{"formula": "Ti₃O", "sg": "P312", "case": "(0001)-plane biaxial strain: +2%", "xc": "PBE", "calculated band gap [eV]": 0.0}
{"formula": "WReS2Se2", "sg": "P3m1", "xc": "PBE", "density of states within about 0.4 eV of the Fermi level [states/eV per atom]": 0.404}
{"formula": "LaScAl₂O₆", "sg": "R32", "xc": "r2SCAN", "mean electron mass [electron masses]": 2.09}
{"formula": "HgO", "sg": "P3221", "xc": "LDA", "lowest optical phonon at the zone centre (negative if imaginary) [cm⁻¹]": 38.32}
{"formula": "ScTaPt₂Ga₂", "sg": "Pmc2₁", "xc": "r²SCAN+rVV10", "calculated band gap [eV]": 0.0}
{"formula": "RbYS₂", "sg": "R3̄m", "xc": "PET-MAD-S 1.6 (machine-learned potential)", "elastic constant C44 [GPa]": 27.15, "Poisson's ratio (Hill average)": 0.234, "longitudinal speed of sound in a polycrystal [km/s]": 4.707, "transverse speed of sound in a polycrystal [km/s]": 2.774, "elastic Debye temperature [K]": 303.4}
{"formula": "KCoO2", "sg": "Cmme", "case": "+2% biaxial strain in the (001) plane", "xc": "PET-OMat-S+D3(BJ) (machine-learned potential)", "energy relative to the unstrained cell [meV/atom]": 6.529, "mean in-plane stress, positive in tension [GPa]": 3.584}
{"formula": "LaPt₂Si", "sg": "R3̄m", "xc": "LDA", "density of states within about 0.2 eV of the Fermi level [states/eV per atom]": 0.458, "mean Fermi velocity [10⁵ m/s]": 6.134}
{"formula": "Al₂PBi", "sg": "P3m1", "case": "(112̄0)-plane biaxial strain: +0.8%", "xc": "PBEsol", "strain normal to the (11-20) plane [%]": -0.554}
{"formula": "NaCl-type CuCl", "xc": "PBEsol", "remark": "doubtful", "longitudinal speed of sound in a polycrystal [km/s]": 4.228, "transverse speed of sound in a polycrystal [km/s]": 1.407, "elastic Debye temperature [K]": 190.8, "experiment": "CuCl (sphalerite, F-43m): Debye temperature 240 K (300 K); CuCl (zincblende, F-43m): longitudinal speed of sound 3.512 km/s (Hill average from single-crystal stiffnesses, ultrasonic pulse), transverse speed of sound 1.456 km/s (Hill average from single-crystal stiffnesses, ultrasonic pulse)"}
{"formula": "2H-WSe₂", "xc": "rev-vdW-DF2", "mean electron mass [electron masses]": 0.51}
{"formula": "ordered Na₀.₅Li₂.₅Sb", "sg": "P3m1", "xc": "GW (G0W0 from PBE)", "calculated smallest direct gap [eV]": 2.174}
{"formula": "ordered SnS₀.₅Se₀.₅", "case": "sheet", "xc": "LDA", "ionization potential [eV]": 4.6}
{"formula": "Zr3Cu4Ga2", "sg": "P-62m", "xc": "PBEsol", "density [g/cm³]": 7.864, "mean distance to the nearest neighbour [Å]": 2.529, "lattice constant a [Å]": 6.425, "lattice constant c [Å]": 3.942, "mean distance from the Ga site to its 9 nearest neighbours [Å]": 2.688}
{"formula": "wurtzite CdTe", "case": "(112̄0)-plane biaxial strain: -1%", "xc": "r²SCAN+D3(BJ)", "calculated band gap [eV]": 1.3, "experiment": "CdTe (P63mc): band gap 1.47 eV (film, UV-Vis absorption)"}
{"formula": "Tl₂MnGaF₇", "sg": "Imma", "xc": "PBE+U", "energy of formation [eV per atom]": -2.7}
{"formula": "Nb₃ReS₄Se₄", "sg": "P3m1", "xc": "rev-vdW-DF2", "energy of formation [eV per atom]": -0.9}
{"formula": "Pt₂Si", "sg": "I4/mmm", "xc": "PBE", "volume [Å³ per atom]": 16, "experiment": "volume 15.49 Å³/atom (diffraction)"}
{"formula": "In₄Te₂SeS", "sg": "P3m1", "xc": "PBE+D3(BJ)", "lattice constant a [Å]": 4.145, "lattice constant c [Å]": 16.99, "density [g/cm³]": 5.423, "mean distance to the nearest neighbour [Å]": 2.727}
{"formula": "Mn₄NiZn₅", "sg": "Cmmm", "case": "biaxially strained by +3% in the (001) plane, cell otherwise fixed", "xc": "PBEsol", "density of states within about 0.2 eV of the Fermi level [states/eV per atom]": 0.684, "spin polarisation near the Fermi level [%]": -26.99, "largest spin moment on one atom [μB]": 2.994, "mean in-plane stress, positive in tension [GPa]": 5.900}
{"formula": "ordered Sn₀.₄Ge₀.₆", "sg": "R3̄m", "case": "(0001)-plane biaxial strain: +1.6%", "xc": "PBE", "density of states within about 0.2 eV of the Fermi level [states/eV per atom]": 0.084, "energy relative to the unstrained cell [meV/atom]": 4.605, "mean in-plane stress, positive in tension [GPa]": 1.650}
{"formula": "Cu₂AlGaO₄", "sg": "P3̄m1", "xc": "PW91", "mean electron mass [electron masses]": 0.52}
{"formula": "TaWS4", "sg": "P-6m2", "xc": "PBE", "remark": "doubtful: it includes the strain energy of another functional's geometry", "energy of formation [eV per atom]": -0.9}
{"formula": "Ta₂Zr₂C₃Si", "sg": "R3m", "xc": "PET-OMAD-S (machine-learned potential)", "energy of formation [eV per atom]": -0.8}
{"formula": "WRh", "sg": "P4/mmm", "xc": "PET-MAD-S 1.6 (machine-learned potential)", "bulk modulus [GPa]": 280}
{"formula": "CoF2", "sg": "P42/mnm", "case": "-1.6% biaxial strain in the (001) plane", "xc": "LDA", "net moment [μB per atom]": 1.0}
{"formula": "FeCo₃", "sg": "Pmm2", "xc": "EAM (force field)", "volume [Å³ per atom]": 11}
{"formula": "InBSb₂", "sg": "R3m", "xc": "PET-OMat-S (machine-learned potential)", "energy of formation [eV per atom]": 0.4}
{"formula": "TiMo₃Ge₈", "sg": "Pm", "xc": "PBEsol", "volume [Å³ per atom]": 16}
{"formula": "Na₅InS₄", "sg": "P2₁/m", "case": "(010)-plane biaxial strain: -0.75%", "xc": "PET-MAD-S 1.6 (machine-learned potential)", "volume [Å³ per atom]": 23}
{"formula": "InGa₂B₃N₆", "sg": "P3m1", "case": "at p = 4.5 GPa", "xc": "HSE06@PBE", "calculated band gap [eV]": 1.7}
{"formula": "Ga8SnGeO16", "sg": "P-1", "xc": "r2SCAN", "volume [Å³ per atom]": 11}